{"compound": "corundum O₃V₂", "system": "+1.5% isotropic strain within the (0001) plane", "method": "GGA-PBEsol", "remark": "doubtful", "DOS near EF (about ±0.2 eV) [states/eV per atom]": 0.341, "spin polarisation near the Fermi level [%]": 46.10}
{"compound": "IrTa₂", "space_group": "#140", "method": "DFT-LDA", "DOS near EF (about ±0.2 eV) [states/eV per atom]": 0.845}
{"compound": "Li₂O₄TaZn", "space_group": "#187", "method": "GGA-PBE", "DOS near EF (about ±0.2 eV) [states/eV per atom]": 0.082}
{"compound": "CsOSeTi", "space_group": "#25", "system": "with the lattice vectors of RbTiOSe", "method": "r2SCAN meta-GGA", "DOS near EF (about ±0.2 eV) [states/eV per atom]": 0.155, "average vF [10⁵ m/s]": 1.620, "spin polarisation near the Fermi level [%]": 88.13, "maximum site-projected spin moment [Bohr magnetons]": 0.824}
{"compound": "L10 FeNi", "observed": "FeNi (alloy, Fm-3m): ordered moment = 2.6 μB (for Fe, neutron diffuse scattering)", "method": "LAK", "DOS near EF (about ±0.2 eV) [states/eV per atom]": 0.582, "average vF [10⁵ m/s]": 5.297, "spin polarisation near the Fermi level [%]": -59.02, "maximum site-projected spin moment [Bohr magnetons]": 3.006}
{"compound": "Hf₃N₄Zr", "space_group": "#139", "method": "GGA-PBEsol", "DOS near EF (about ±0.2 eV) [states/eV per atom]": 0.308}
{"compound": "InAuSb2", "space_group": "P3m1", "method": "r2SCAN+D3(BJ)", "DOS near EF (about ±0.2 eV) [states/eV per atom]": 0.519, "average vF [10⁵ m/s]": 6.627}
{"compound": "EuNi2As2", "space_group": "I4/mmm", "system": "+0.8% biaxial strain in the (001) plane", "method": "GGA-PBE", "remark": "doubtful", "DOS near EF (about ±0.2 eV) [states/eV per atom]": 0.958, "spin polarisation near the Fermi level [%]": 49.38}
{"compound": "BaTi2Sb2S", "space_group": "P4/mmm", "system": "-0.8% uniaxial strain along [001]", "method": "GGA-PBEsol", "DOS near EF (about ±0.2 eV) [states/eV per atom]": 0.908, "spin polarisation near the Fermi level [%]": 23.24, "maximum site-projected spin moment [Bohr magnetons]": 0.522, "ΔE vs. the undeformed cell [meV per atom]": 0.309, "σ_uniaxial (tensile > 0) [GPa]": -0.639}
{"compound": "Bi₂Se", "space_group": "#141", "system": "under uniaxial strain of +1.5% in the [001] direction, other dimensions fixed", "method": "GGA-PBEsol", "remark": "doubtful", "DOS near EF (about ±0.2 eV) [states/eV per atom]": 0.430}
{"compound": "Ca₂P", "space_group": "#166", "method": "PBE+D3", "DOS near EF (about ±0.2 eV) [states/eV per atom]": 0.663, "average vF [10⁵ m/s]": 2.932}
{"compound": "Fe₂H₂Th", "space_group": "#191", "method": "r2SCAN+rVV10", "DOS near EF (about ±0.2 eV) [states/eV per atom]": 0.520, "spin polarisation near the Fermi level [%]": -33.35, "maximum site-projected spin moment [Bohr magnetons]": 2.403}